First-principles data

crystal, space group, expt., functional, remark, result
CoSbS3, Pnma, -, HSE06, -, calculated smallest valence-to-conduction band separation at the same k-point 1.67 eV
silicon nitride, R-3, "Si3N4 (c (cubic), Fd-3m): band gap 4.8 eV", HSE06, -, calculated smallest valence-to-conduction band separation at the same k-point 5.38 eV
Cd6Zn(SH)S6Cl, Pm, -, HSE06, -, calculated smallest valence-to-conduction band separation at the same k-point 2.31 eV; calculated band gap in the presence of spin-orbit coupling 2.30 eV
Lu2Zr2O7, C2/m, -, HSE06, -, calculated smallest valence-to-conduction band separation at the same k-point 5.94 eV
MgAl2Se4, R-3m, -, HSE06, -, calculated smallest valence-to-conduction band separation at the same k-point 2.09 eV; calculated band gap in the presence of spin-orbit coupling 1.94 eV
Al3BN4, I-42m, -, r²SCAN, -, calculated smallest valence-to-conduction band separation at the same k-point 3.60 eV
strontium metaborate, P21/c, -, HSE06, -, calculated smallest valence-to-conduction band separation at the same k-point 8.03 eV; density 4.07 g/cc; energy above the lowest-energy combination of other phases -15 meV per atom
NdZnAsO, P4/nmm, "optical gap 1.9 eV (roughly, at an unstated temperature, by optical measurement), band gap 1.9 eV (optical)", HSE06, 4f levels left out, calculated smallest valence-to-conduction band separation at the same k-point 1.64 eV; calculated band gap in the presence of spin-orbit coupling 1.53 eV
Ag2ZnSiSe4, I-4, -, HSE06, -, calculated smallest valence-to-conduction band separation at the same k-point 2.01 eV
Hf3Zr9O23, P1, -, HSE06, -, calculated smallest valence-to-conduction band separation at the same k-point 2.16 eV
Li3AsSe4, I-42m, -, r²SCANh, -, calculated smallest valence-to-conduction band separation at the same k-point 2.40 eV; density 3.59 g/cc; energy above the lowest-energy combination of other phases 12 meV per atom
chalcopyrite zinc tin arsenide, I-42d, "band gap 0.7 eV (polycrystal, thermal gap from Arrhenius slope of high-temperature conductivity), band gap 0.7 eV", HSE06, -, calculated smallest valence-to-conduction band separation at the same k-point 0.69 eV; calculated band gap in the presence of spin-orbit coupling 0.57 eV
RbBaCuSnSe4, I-4, -, HSE06, -, calculated smallest valence-to-conduction band separation at the same k-point 1.63 eV; density 4.87 g/cc
Cs2LiY3Se6, P321, -, HSE06, -, calculated smallest valence-to-conduction band separation at the same k-point 3.20 eV
Ba3BiBO3, P63/mmc, -, HSE06, -, calculated smallest valence-to-conduction band separation at the same k-point 2.36 eV; calculated band gap in the presence of spin-orbit coupling 1.94 eV; density 5.60 g/cc; energy above the lowest-energy combination of other phases -37 meV per atom
AsS3, P321, -, HSE06, -, calculated smallest valence-to-conduction band separation at the same k-point 3.29 eV; calculated band gap in the presence of spin-orbit coupling 2.77 eV
Cd3Ga2S6, Fdd2, -, HSE06, -, calculated smallest valence-to-conduction band separation at the same k-point 2.57 eV
BaSrMg4N4, P-3m1, -, HSE06, -, calculated smallest valence-to-conduction band separation at the same k-point 2.18 eV
In2V3Cl8, P63/mmc, -, HSE06, -, calculated smallest valence-to-conduction band separation at the same k-point 2.66 eV
Y3ScO6, Ia-3, -, HSE06, -, calculated smallest valence-to-conduction band separation at the same k-point 5.40 eV; density 4.81 g/cc; energy above the lowest-energy combination of other phases 28 meV per atom
SrCdHf2O6, P42/nmc, -, HSE06, -, calculated smallest valence-to-conduction band separation at the same k-point 4.79 eV
palladium disulfide, P-1, -, HSE06, -, calculated smallest valence-to-conduction band separation at the same k-point 2.10 eV
Sn2Mo3O8, R3m, -, HSE06, -, calculated smallest valence-to-conduction band separation at the same k-point 2.15 eV; calculated band gap in the presence of spin-orbit coupling 2.10 eV
NdTa2O5N, Pnma, -, HSE06, 4f levels left out, calculated smallest valence-to-conduction band separation at the same k-point 3.48 eV